Computed values

PBE predicts that rock-salt lead(II) telluride [Fm3̄m] (remark: without LO-TO splitting) has a highest optical phonon frequency at Γ of 27 1/cm. In experiments on it, the highest zone-centre phonon is 31.46 cm⁻¹ (rocksalt, 296 K, inelastic neutron scattering).
PET-OMAD-S (machine-learned potential) gives CsCl-type LaZn (remark: without LO-TO splitting) a highest optical phonon frequency at Γ of 121 1/cm.